Formula	Space group	System	Method	Remark	Result	lab value
SnZrReSe6	P3m1	-	rev-vdW-DF2	-	magnetic moment per atom 0.09 μB per atom	-
Pt3Pd3GeSi2	P-62m	-	PBEsol	doubtful: it includes the strain energy of another functional's geometry	enthalpy of formation -0.64 eV/atom	-
NaCu3OS	R3m	-	PBE	-	C33 45.29 GPa; C44 5.13 GPa; ν (Hill average) 0.438; aggregate compressional wave velocity V_P 3.317 km/s; transverse acoustic velocity v_T in polycrystalline form 1.102 km/s; Debye temperature derived from elastic moduli 140.0 K	-
ordered PbS0.75Se0.25	Cmmm	-1.5% biaxial strain in the (001) plane	PBE	-	calculated smallest direct gap 0.347 eV	-
CsTlF3	Fm-3m	-	PET-OMat-S (machine-learned potential)	-	atomic volume 23.1 Å³ per atom	-
SnSb	P4/mmm	-0.75% uniaxial strain along [110]	PBEsol	-	density of states within about 0.2 eV of the Fermi energy 0.567 states/eV per atom	-
Ru2P	Pnma	+1% biaxial strain in the (001) plane	PBEsol	-	a-axis lattice constant 5.884 Å; b lattice parameter 3.875 Å; c lattice constant 6.849 Å; crystal density 9.917 g/cm³; average distance from each atom to its closest neighbor 2.265 Å; shortest Ru nearest-neighbour distance 2.254 Å	Ru2P (Pnma): a = 5.902, b = 3.859, c = 6.896 Å (diffraction, on the paper's own axes); unstrained Ru2P (Pnma): density = 9.855 g/cm³ (x-ray)
Li6CoPb2	P-62m	-	PBE	-	magnetic moment per atom 0.10 μB per atom	-